Compound; Space group; Method; Remark; net spin moment [μB/atom]; observed
YF5; Cmmm, #65; GGA-PBE; -; 0.00; -
Cs2CrSnCl6; Fm-3m, #225; GGA-PBE; -; 0.40; -
NiTi3Te6; P-31c, #163; r²SCAN; -; 0.02; -
EuPdAg4; R3m, #160; r²SCAN; the magnetic order is undecided; 0.00; -
Li2Ni3SnO8; C2/m, #12; r2SCAN+U; -; 0.14; -
U3P2S2; I-4; r²SCAN; -; 1.14; -
La5As3Te; P63/mcm, #193; r²SCAN; -; 0.27; -
Ti2BeGe2; P4/mbm, #127; r²SCAN; -; 0.00; -
KNaO; P-43m, #215; r2SCANh; -; 0.00; -
La2ZnPtO6; P21/c; r²SCAN; -; 0.00; -
CeSnF7; P21; r2SCAN+U; the magnetic order is undecided; 0.11; -
P2SeS; Ama2; r2SCAN+D4; -; 0.00; -
1T-tantalum ditelluride; P-3m1, #164; r2SCAN+rVV10; -; 0.00; -
V7O8; Amm2, #38; r2SCAN+U; -; 0.00; -
lithium thiophosphate (Li3PS4); Pmc21, #26; r²SCAN; -; 0.00; -
LiMgBe2H7; C2, #5; r²SCAN; -; 0.00; -
Pb3CuO3Br2; C2/m, #12; r²SCAN; -; 0.00; -
Ca3YH9; Pm-3m; GGA-PBE; -; 0.00; -
CsAl2I7; I41md; GGA-PBE; -; 0.00; -
Zr3N3ICl3; P-1; r2SCAN+rVV10; -; 0.00; -
ScCr2Al4; I4/mmm, #139; r²SCAN; -; 0.00; -
RbAg2LuF6; R3, #146; PBE0; -; 0.00; -
Ti5ZnSb3; P63/mcm, #193; GGA-PBEsol; -; 0.00; -
NiMn12Cl20F6; P-3, #147; r2SCAN+U; -; 1.49; -
FeNiP2; Pmc21, #26; r²SCAN; -; 0.00; -
Sb2Si2O7; Imm2, #44; HSE; -; 0.00; -
cobalt metavanadate (CoV2O6); C2, #5; r2SCAN+U; -; 0.00; CoV2O6 (P-1): saturation moment per atom 0.3222 μB (powder, in a saturating field, 2 K, magnetisation isotherm)
K2TeO3; P-3; r2SCAN+rVV10; -; 0.00; -
NiPb2Bi4; I4/mmm, #139; r²SCAN; -; 0.00; -
Hf3Ti2Ir3; P63/mcm, #193; r²SCAN; the magnetic order is undecided; 0.00; -
KCuMnS3; Cmcm, #63; r²SCAN; -; 0.52; -
SrCeScO4; Cmc21, #36; r2SCAN+U; the magnetic order is undecided; 0.14; -